compound	space group	system	observed	theory	remark	result
TiTaN2	P-3m1, no. 164	-	-	DFT (LDA)	-	density of states N(E) averaged over approximately EF ± 0.2 eV 0.533 states/eV per atom; mean magnitude of the group velocity on the Fermi surface 3.590 10⁵ m/s
RuCoNiAl3	P4mm, no. 99	-2% biaxial strain in the (110) plane	-	MACE-MPA-0 (machine-learned potential)	without LO-TO splitting	top zone-centre optical mode 378 cm-1
LaSn2	P-3m1, no. 164	-	-	hybrid DFT (HSE06)	-	calculated band gap Eg 0.00 eV
NaRb2TlBr6	R-3, no. 148	-	-	vdW-DF3-opt1	-	atomic volume 33.3 Å³/atom
B2 ScRh	Pm-3m, no. 221	-	volume = 16.45 Å³/atom (diffraction)	DFT (PBEsol)	-	atomic volume 16.2 Å³/atom
CoIrGe2	Pmn21, no. 31	+1% uniaxial strain along [010]	-	DFT (PBEsol)	-	atomic volume 14.2 Å³/atom
WPtRh	I4mm	-	-	HSEsol	-	atomic volume 14.4 Å³/atom
Pb3Sn2Se4Te	R3m, no. 160	-	-	DFT (LDA)	without LO-TO splitting	top zone-centre optical mode 155 cm-1
AuZn5	P-62m, no. 189	-1.5% biaxial strain in the (0001) plane, other dimensions held	-	DFT (r2SCAN)	-	average distance from each atom to its closest neighbor 2.692 angstrom; shortest bond length from Zn to its first coordination sphere 2.686 angstrom; longest Zn–X distance (X = first-shell neighbor) 2.795 angstrom
Cs3AsO4	P63	-	-	DFT (PBEsol)	-	lowest zone-center optical phonon frequency (negative if imaginary) 29.65 cm-1; mean clamped-ion dielectric constant 2.498; long-wavelength refractive index n∞ averaged over polarisation directions 1.581; ne − no 0.017
KBeSb	P63/mmc, no. 194	-	-	WC	-	atomic volume 27.0 Å³/atom
AuCu4In	F-43m, no. 216	-	-	hybrid DFT (HSE06)	-	density of states N(E) averaged over approximately EF ± 0.2 eV 0.340 states/eV per atom
Al4N2PAs	Pmm2, no. 25	-	-	DFT (PBEsol)	-	atomic volume 15.1 Å³/atom
BaPtAlSn2	Imm2	-	-	DFT (PBEsol)	-	ΘD (elastic) 218.1 K
AgCuHgSnTe4	I-4, no. 82	-	-	PET-OMAD-S (machine-learned potential)	-	bulk elastic modulus 45 GPa
RhPt	R-3m, no. 166	-	-	WC	-	density of states N(E) averaged over approximately EF ± 0.2 eV 1.705 states/eV per atom; mean magnitude of the group velocity on the Fermi surface 4.228 10⁵ m/s